Calculated properties

hexagonal YAuSi (space group P-6m2) was studied in AM05, where its cell volume per atom equals 19.6 Å³ per atom. Experiment gives YAuSi (P63mc) a volume of 20.03 Å³/atom (diffraction).
monoclinic FrAgF₅ (space group C2/m) was studied in SOGGA11 (remark: doubtful: it relaxed to a cell whose proportions differ from the given one's by over 8%), where its cell volume per atom equals 25.0 Å³ per atom.
Within HSE06 hybrid DFT, LaNiGa3 (space group I4mm) (remark: without LO-TO splitting) is found to have a highest optical phonon frequency at Γ of 235 cm⁻¹.
TiMoGe2Si2 (space group Amm2) (-2% uniaxial strain along [001]) was studied in DFT (PBEsol), where its cell volume per atom equals 14.2 Å³ per atom.
tetragonal Ni₅Au (space group P4/mmm) was studied in BEEF-vdW, where its mean density of states in a window of roughly ±0.2 eV centred on EF equals 1.593 states/eV per atom, its spin polarisation near the Fermi level equals -78.94 %, its Hill shear modulus equals 58.19 GPa, its Hill-averaged Young's modulus equals 155.9 GPa, its elastic tensor component C11 equals 243.1 GPa and its elastic tensor component C12 equals 110.0 GPa.
Within HISS+SOC, HfNiP (space group P-6m2) is found to have a mean density of states in a window of roughly ±0.2 eV centred on EF of 0.402 states/eV per atom and an average Fermi velocity of 5.524 10⁵ m/s.
monoclinic BaSr₃Mg₂As₄ (space group Cm) was studied in DFT (PBEsol) (remark: doubtful), where its εs equals 16.2.
monoclinic In₃GaSe₂S₂ (space group Cm) (pressure: 1.5 GPa) was studied in HSE06+D3(BJ), where its cell volume per atom equals 22.1 Å³ per atom.
monoclinic PSe₂ (space group C2) was studied in rVV10, where its calculated band gap Eg equals 1.02 eV.
Within DFT (PBEsol), tetragonal SrMgMnPt₂ (space group I-4m2) (remark: not the ground state) is found to have a cell volume per atom of 20.2 Å³ per atom.
Within rVV10, rhombohedral LaBr₂ (space group R3m) (remark: without LO-TO splitting) is found to have a highest optical phonon frequency at Γ of 177 cm⁻¹.
monoclinic Mg₂V₂O₇ (space group C2/m) was studied in HSE06 hybrid DFT, where its calculated smallest direct gap equals 4.351 eV.
orthorhombic Ga₂NP (space group Pmn2₁) was studied in r2SCAN meta-GGA, where its cell length a equals 3.493 Å, its unit-cell parameter b equals 6.158 Å, its c-axis lattice parameter equals 5.719 Å, its volumetric mass density equals 4.979 g cm⁻³ and its mean distance to the closest neighbouring atom equals 2.058 Å.
Within SevenNet-l3i5+D3(BJ) (machine-learned potential), trigonal Cd₂Al₂Se₅ (space group P-3m1) is found to have a ΔEf of -0.65 eV/atom.
Within DFT (PBEsol), PtCoO₂ delafossite (pressure: 5 GPa) is found to have a cell volume per atom of 9.9 Å³ per atom.
tetragonal Zn₂Cu (space group P4/nmm) (biaxial ε∥ = -2.4%, (001) plane) was studied in HISS, where its lowest Γ-point phonon frequency excluding acoustic modes (imaginary reported as negative) equals 83.78 cm⁻¹.
trigonal TiMoSi₂C₄ (space group P3m1) (pressure: 4 GPa) was studied in r2SCAN meta-GGA, where its cell volume per atom equals 11.5 Å³ per atom.
Within HSE06 hybrid DFT, trigonal B₂NP (space group P3m1) ((11-20) in-plane biaxial strain of +3%, no out-of-plane cell relaxation) is found to have a calculated band gap Eg of 1.29 eV.
Within DFT-LDA, orthorhombic BePbPAs (space group I2₁2₁2₁) is found to have a cell volume per atom of 21.1 Å³ per atom.
Within DFT-LDA, orthorhombic AgC₄N₃ (space group Ima2) (remark: doubtful: it includes the strain energy of another functional's geometry) is found to have a ΔEf of 0.53 eV/atom.
Within DFT (PBEsol), hexagonal MoIr₃ (space group P6₃/mmc) ((11-20) in-plane biaxial strain of +2.4%, no out-of-plane cell relaxation) is found to have a mean density of states in a window of roughly ±0.2 eV centred on EF of 0.633 states/eV per atom, a strain-induced change in total energy of 43.05 meV/atom and an average of the two in-plane principal stresses (tension taken as positive) of 19.01 GPa.
monoclinic ZrSn₂S₂Se₄ (space group C2/m) (pressure: 2 GPa) was studied in HISS, where its calculated smallest direct gap equals 1.530 eV.
Within evGW@r2SCAN, orthorhombic CsH₂I (space group Pmmn) is found to have a calculated smallest direct gap of 7.988 eV.
Within HSEsol, tetragonal CdGa₂O₄ (space group P-42m) is found to have a calculated band gap Eg of 3.02 eV. Measurements on CdGa2O4 (Fd-3m) find a band gap of 3.5 eV (powder, diffuse reflectance).
cubic FePd₇ (space group Fm-3m) was studied in DFT-LDA, where its calculated band gap Eg equals 0.00 eV.
Within DFT-LDA, tetragonal TiHfCN (space group P4mm) is found to have a mean density of states in a window of roughly ±0.2 eV centred on EF of 0.256 states/eV per atom.
orthorhombic Ru₂CoAl₃ (space group Cmmm) was studied in SevenNet-l3i5 (machine-learned potential), where its lowest Γ-point phonon frequency excluding acoustic modes (imaginary reported as negative) equals 115.7 cm⁻¹.
rhombohedral HfTeH₂ (space group R3m) was studied in DFT (PBEsol), where its cell volume per atom equals 13.3 Å³ per atom.
Within r2SCAN meta-GGA, orthorhombic Ag₂GeTe₂Se (space group Cmc2₁) (in the Ag₂GeTe₂S lattice) is found to have a mean distance to the closest neighbouring atom of 2.524 Å and a mean bond length between the Se site and its 4 nearest neighbours of 2.537 Å.
Hf3VP4 (space group P3m1) was studied in r2SCAN meta-GGA, where its cell volume per atom equals 17.2 Å³ per atom.
orthorhombic Li₂GeSiS₄ (space group Fmm2) was studied in HISS+SOC, where its calculated smallest direct gap equals 2.755 eV.
Within rVV10, rhombohedral BiInSb₂Te₆ (space group R3m) is found to have a mean density of states in a window of roughly ±0.2 eV centred on EF of 0.068 states/eV per atom.